* Ag2GeSTe2 (Cmc21), (010) surface, 3.6 Å film: DFT-r2SCAN surface energy per unit area 0.19 J m⁻²
* IrCu (P4/nmm), (001) surface, 14.0 Å film: DFT-PBEsol average DOS within approximately ±0.2 eV of the Fermi level 1.139 states/eV per atom
* orthorhombic BaGeMg (Pnma): PET-OMAD-S (machine-learned potential) volume 27.4 A^3/atom [expt.: BaGeMg (P4/nmm): volume = 28.42 Å³/atom (diffraction)]
* Rb2SrZn2Se4 (C2/m): DD-r²SCANH theoretical energy band gap 3.27 eV
* BaScAs (P4/nmm), (101) surface, 15.9 Å film: DFT-PBEsol surface energy per unit area 0.89 J m⁻²
* rhombohedral Al₃Ca₂Rh (R-3m), strontium substitutional on calcium, 1 in 8: DFT-PBEsol substitutional energy 0.53 eV
* Ti4CSb2 (I4/mmm), (001) surface, 7.0 Å film: PET-OMAD-S (machine-learned potential) surface energy per unit area 0.53 J m⁻²
* Zn2MnNbO6 (P1): DFT-r2SCAN K_0 169 GPa
* tetragonal FeHf₄Si (101) (P4/mcc), 6.1 Å film: DFT-HSE06 workfunction 3.79 eV
* Zr2NiZn3, (10-10) film, about 9 Å thick (on the ordered crystal's own axes), with Li for the outermost Zn: DFT-HSE06 theoretical energy band gap 0.00 eV
* tetragonal LaMgPt (P4/nmm): DFT-r2SCAN ΔH_f -0.93 eV per atom
* B-vanadium(V) oxide (C2/c), silver substitutional on vanadium, 1 in 8: DD-RSH-CAM (remark: doubtful) theoretical widest band gap in the vicinity of the Fermi level 1.555 eV [expt.: undoped V2O5 (Pmmn): band gap = 2.23 eV]
* orthorhombic Ca₃Ga₂Ge₂ (Immm): DFT-PBEsol K_0 52 GPa
* tetragonal Al₉NiRu₂Ti₄ (P4mm), neutral ruthenium vacancy (site 1 of 2), 32-atom cell: HLE17 average DOS within approximately ±0.4 eV of the Fermi level 0.746 states/eV per atom
* monoclinic HfS₂Se₆Sn₃ (Pm), tellurium substitutional on sulfur (next to 3 Sn), 1 in 8: SOGGA (remark: doubtful: it includes the strain energy of another functional's geometry) substitutional energy 0.57 eV
* Hf2Zr2Co2In5 (P2/m), neutral Co-on-Zr antisite, 33-atom cell: DFT-HSE06 average DOS within approximately ±0.4 eV of the Fermi level 0.365 states/eV per atom, electron spin polarization in an energy window around E_F 16.10 %, total spin moment m_s of the cell 7.229 μ_B, maximum local spin moment 2.381 μ_B
* tetragonal AlCu₂Se₄Zn (I-42m), cadmium substitutional on aluminum, 1 in 4: DFT-r2SCAN a-axis length 5.535 Å, c 11.43 Å, average distance from the dopant site to its 4 nearest neighbors 2.601 Å, per-atom volume change ΔV/V_0 1.403 %
* cubic FrAt (francium astatide) (Pm-3m), neutral interstitial francium, 32-atom cell: DFT-HSE06 maximum local spin moment 0.008 μ_B
* monoclinic Ba₂Bi₂Ge (C2/m): DFT-PBEsol VRH shear modulus G 13.61 GPa, VRH Young's modulus 35.76 GPa, ν (Hill average) 0.313, polycrystalline longitudinal sound velocity 2.655 km/s, v_t (polycrystal) 1.384 km/s, Debye characteristic temperature from elastic data 139.9 K
* tetragonal InZnZr₂ (P4/mmm): DFT-HSE06 average DOS within approximately ±0.2 eV of the Fermi level 0.765 states/eV per atom, Fermi-surface average of v_F 3.189 10⁵ m/s
* tetragonal Cs₃FH₂ (100) (I4/mmm), 4.3 Å film: DFT-PBEsol electron affinity χ 0.68 eV
* ScZrCoZn (F-43m), Hf substituting for Zr, 25% Hf: DFT-HSE06 average DOS within approximately ±0.4 eV of the Fermi level 0.430 states/eV per atom
* Mg5LaY2 (I4/mmm), neutral B interstitial, 40-atom cell: DFT-r2SCAN largest host-atom relaxation distance 0.294 Å
* trigonal Ca₂CdI₆ (P-31m): r²SCAN+rVV10 directionally averaged hole effective mass (harmonic mean) 0.717 mₑ
* hexagonal As₃MnRh₆Si (P-6m2), neutral rhodium vacancy (4-fold site), 33-atom cell: DFT-HSE06 average DOS within approximately ±0.4 eV of the Fermi level 0.321 states/eV per atom, electron spin polarization in an energy window around E_F -1.78 %, total spin moment m_s of the cell 14.05 μ_B, maximum local spin moment 4.627 μ_B
* monoclinic CrS₆Ta₂ (C2/m), sheet, 2 layers: r²SCAN+D3(BJ) average nearest-neighbor distance 2.397 Å, distance between the outermost atomic planes 8.902 Å, average spacing between adjacent layers 5.986 Å
* trigonal Cd₆SSe₅ (10-10) (P31m), 19.2 Å film: DFT-r2SCAN surface energy per unit area 0.34 J m⁻²
* MoFe2Pt3 (P4/mmm), (110) surface, 3.8 Å film: DFT-HSE06 (remark: doubtful) average DOS within approximately ±0.2 eV of the Fermi level 0.311 states/eV per atom
* monoclinic Co₅Pd₂ (C2/m): DFT-PBEsol theoretical energy band gap 0.00 eV
* monoclinic AlCsSe₂ (001) (C2/c), 22.2 Å film: DFT (LDA) ionization potential (IP) 5.31 eV
* trigonal Hf₂S₅TaTe (P3m1), chlorine substitutional on sulfur (site 4 of 5), 1 in 20: DFT-r2SCAN (remark: doubtful: it includes the strain energy of another functional's geometry) substitutional energy 0.08 eV
* Rh7Pt5 (C2/m): DFT-HSE06 average DOS within approximately ±0.4 eV of the Fermi level 1.099 states/eV per atom